MgZn5S2Se4 (space group Cm); DFT-HSE06; theoretical energy band gap 2.74 eV
Zn2LaPtGa (space group I4mm); mBEEF (remark: doubtful: it includes the strain energy of another functional's geometry); formation energy from the elements -0.74 eV/atom
Rb2SeCl4IBr (space group I4mm); DD-r2SCANH; theoretical energy band gap 3.12 eV
Ti3ReNi2 (space group P4/mmm), uniaxial [100] strain of -3%; DFT-PBEsol; V/N 13.6 A^3/atom
Be2SnSiAs4 (space group I-4), +1.6% biaxial strain in the (110) plane; HISS; theoretical energy band gap 1.55 eV
Cu3YAl2O6 (space group C2/m); DFT-PBEsol; theoretical energy band gap 2.01 eV
Li4HCl2Br (space group P2/m); DFT-PBEsol; compression modulus 29 GPa
CsBrF6 (space group R-3m), +0.75% biaxial strain parallel to (11-20); DFT-HSE06 (remark: without LO-TO splitting); highest phonon wavenumber at q = 0 (without LO–TO splitting) 592 cm^-1 [experimental value: unstrained CsBrF6 (R-3): highest zone-centre phonon 562 cm⁻¹ (powder, Raman)]
Li2Pb2PSb (space group R3m); DFT (LDA); formation energy from the elements -0.17 eV/atom
SrAg2S2 (space group I41/amd), uniaxial [110] strain of -2%; DFT-PBEsol; V/N 22.7 A^3/atom
SiGe7 (space group I-42m); DFT-HSE06; formation energy from the elements 0.01 eV/atom
MoW2N6 (space group C222); MACE-MPA-0 (machine-learned potential); largest normal-mode wavenumber at the simulation cell's Brillouin-zone center 1035 cm^-1; formation energy referenced to the P6422 phases of WN2 and MoN2 4.789 meV per atom
K3RbAu2Sb2 (space group Pm); DFT-r2SCAN; compression modulus 18 GPa
AlGaCO (space group Pmm2); SevenNet-l3i5 (machine-learned potential); V/N 12.0 A^3/atom
Bi3PS2 (space group Immm); DFT-HSE06; theoretical energy band gap 0.00 eV
WNbGe2 (space group P-6m2); DFT (LDA); theoretical energy band gap 0.00 eV
C49 TiSi2; DFT-r2SCAN; formation energy from the elements -0.55 eV/atom [experimental value: TiSi2 (Fddd): formation enthalpy -170.9 kJ/mol, or -0.5904 eV/atom (powder, high-temperature calorimetry)]
BaRuFeO6 (space group P312); DFT-r2SCAN (remark: doubtful); formation energy from the elements -1.67 eV/atom
NaAu2AlF6 (space group R-3), keeping the NaAg2AlF6 lattice; DFT-r2SCAN (remark: without LO-TO splitting); highest phonon wavenumber at q = 0 (without LO–TO splitting) 575 cm^-1
Nb2Mn (space group I4/mcm); DFT-HSE06; formation energy from the elements 0.36 eV/atom
MgLa2VO6 (space group R-3); r2SCAN+D3(BJ); V/N 11.8 A^3/atom
Cu2HgSnS4 (space group I-42m), uniaxial [110] strain of +2%; DFT-r2SCAN; lowest optical phonon frequency at Γ (imaginary shown as negative) 43.21 cm^-1
CuV2O6 (space group P-1); DFT-PBEsol; net magnetization 0.11 μB/atom
SrCdCu4O6 (space group Pmm2), +2.4% biaxial strain parallel to (001); DFT-HSE06; electronic DOS in a window of about ±0.4 eV centered on the Fermi energy 0.226 states/eV per atom; total energy per atom referenced to zero strain 10.46 meV per atom; average in-plane stress (σ_xx + σ_yy)/2 (tensile > 0) 5.531 GPa